Simulation summary

Zn$_{3}$AuCdRh (I4/mmm, #139) was studied in r²SCAN+SOC, where its volume equals 15 Å^3/atom.
ZnLiCsTe$_{2}$ (I$\bar{4}$m2, #119) was studied in DFT-r2SCAN, where its volume equals 32 Å^3/atom.
Al$_{2}$RhNi (R3m, #160) was studied in DFT-r2SCAN, where its volume equals 14 Å^3/atom.
dicalcium stannate (Pbam, #55) was studied in vdW-DF3-opt1, where its volume equals 13 Å^3/atom. Experiment gives Ca2SnO4 (Pbam) a volume of 13.02 Å³/atom (diffraction).